Formula, Space group, lab value, Functional, Computed bandgap [eV]
MnRh2O4, Fd-3m, -, HSE06, 2.72
orthorhombic CdSnO₃, Pnma, optical gap = 3.0 eV (at an unstated temperature), r2SCAN, 1.62